First-principles data

r2SCAN meta-GGA run on CZTS [I-42m] finished: bulk modulus = 77 GPa [experiment: Cu2ZnSnS4 (ordered kesterite, I-4): bulk modulus = 74 GPa (300 K, high-pressure powder XRD)]
PBE+D3(BJ)-ATM run on MoSi2-type AlAu2 [I4/mmm], at 16 GPa finished: density of states within about 0.2 eV of the Fermi energy = 0.222 states/eV per atom, average vF = 11.73 10⁵ m/s
DFT (PBE) run on B1 lanthanum antimonide, +0.5% biaxial strain in the (001) plane finished: E_strained − E_unstrained = 0.684 meV/atom, mean in-plane normal stress in the tension-positive convention = 0.665 GPa
DFT (PBEsol) run on ordered YSc0.5In0.5N2 [I4/mmm] finished: theoretical Eg^dir = 0.464 eV
DFT (PBE) run on Al2BiLuO6 [R3], -1.2% biaxial strain in the (0001) plane finished: lattice strain perpendicular to the (0001) planes = 0.726 %
SevenNet-l3i5 (machine-learned potential) run on K2LiO6Os2 [R-3] finished: C44 = 18.18 GPa
DFT (PBEsol) run on cubic BaTiO3 [Pm-3m], -4.5% biaxial strain in the (001) plane, other dimensions held finished: E_strained − E_unstrained = 81.02 meV/atom, mean in-plane normal stress in the tension-positive convention = -25.71 GPa
PET-OMat-S (machine-learned potential) run on cesium lead chloride [I4/mcm] finished: total energy with respect to the Pm-3m structure = -11.97 meV/atom
DFT (PBEsol) run on Ca2HgSb [Fm-3m], +3% biaxial strain in the (111) plane, other dimensions held (remark: doubtful) finished: E_strained − E_unstrained = 12.59 meV/atom
revTPSS run on magnesium stannide [P6_3/mmc], on the lattice of Ti2Sn (remark: doubtful) finished: density of states within about 0.2 eV of the Fermi energy = 0.236 states/eV per atom
DFT (PBE) run on AgAuRe2O8 [I-4] finished: average electron effective mass = 0.83 mₑ
LDA (VWN) run on Cu3Au-type Cu3Pd finished: density of states within about 0.2 eV of the Fermi energy = 0.379 states/eV per atom
GLLB-SC run on GeSi2 [I-4m2], +2% uniaxial strain along [001] finished: harmonic average of the effective mass of holes over crystal directions = 0.178 mₑ
DFT (PBEsol) run on NbHfCN [R3m] finished: average volume per atom = 11 A^3/atom
DFT (PBE) run on Cs2I6PbSn [Pmc2_1], +0.75% biaxial strain in the (001) plane finished: average electron effective mass = 0.51 mₑ
DFT (PBE) run on NiTi6Zn [Pm-3] finished: theoretical E_gap = 0.0 eV
DFT (PBEsol) run on Na2MgGeO4 [C2/m], +3% biaxial strain in the (001) plane finished: E_strained − E_unstrained = 12.82 meV/atom, mean in-plane normal stress in the tension-positive convention = 6.524 GPa
SevenNet-0 (machine-learned potential) run on potassium hexafluorostannate [P-3] finished: average volume per atom = 17 A^3/atom
DFT-LDA run on CGeSi2 [Cm], -1% uniaxial strain along [010] finished: density of states within about 0.2 eV of the Fermi energy = 0.114 states/eV per atom, E_strained − E_unstrained = 0.767 meV/atom, uniaxial stress (tension positive) = -1.520 GPa
PET-MAD-S 1.6 (machine-learned potential) run on AlGa2In3P6 [Cm] finished: lowest zone-center optical phonon frequency (negative if imaginary) = 58.73 cm^-1
DFT (PBE) run on ordered FeS0.5Te0.5 [P-6m2] finished: average volume per atom = 17 A^3/atom
DFT (PBEsol) run on BC2GaLi2 [P-6m2] finished: density of states within about 0.2 eV of the Fermi energy = 0.109 states/eV per atom
PET-OMAD-S (machine-learned potential) run on Ti2SiGe [Pmmm], -1.5% biaxial strain in the (001) plane, other dimensions held finished: E_strained − E_unstrained = 7.871 meV/atom, mean in-plane normal stress in the tension-positive convention = -5.837 GPa
DFT (PBE) run on NaO6ScZr2 [Amm2] finished: harmonic average of the effective mass of holes over crystal directions = 1.857 mₑ
PET-OMat-S (machine-learned potential) run on CoNi2Ru [F-43m] finished: average volume per atom = 12 A^3/atom
DFT (PBEsol) run on niobium phosphide [I4_1md] (remark: without LO-TO splitting) finished: highest Γ-point phonon frequency = 390 cm^-1 [experiment: highest zone-centre phonon = 391 cm⁻¹ (single crystal, Raman at room temperature)]
DFT-LDA run on ZrSnSe4 [P-3m1] finished: average volume per atom = 24 A^3/atom
PBE+U run on Ba3O5V [I4/mcm] finished: cell parameter a = 7.378 Å, unit-cell edge length c = 11.84 Å
r2SCAN+rVV10 run on AlMoRu2 [Fm-3m], at 3 GPa finished: density of states within about 0.2 eV of the Fermi energy = 0.880 states/eV per atom, average vF = 2.567 10⁵ m/s
DFT (PBE) run on Hg2Zn2SeTe3 [Pm], +1% biaxial strain in the (001) plane finished: E_strained − E_unstrained = 1.213 meV/atom, mean in-plane normal stress in the tension-positive convention = 0.749 GPa
DFT (PBEsol) run on palladium(II) selenide [P4_2/mmc] finished: average volume per atom = 21 A^3/atom [experiment: PdSe (P42/mbc): volume = 19.50 Å³/atom (153 K, diffraction)]
PW91 run on Sc2InGaO6 [R3], +1.5% biaxial strain in the (0001) plane, other dimensions held (remark: doubtful) finished: harmonic average of the effective mass of holes over crystal directions = 2.747 mₑ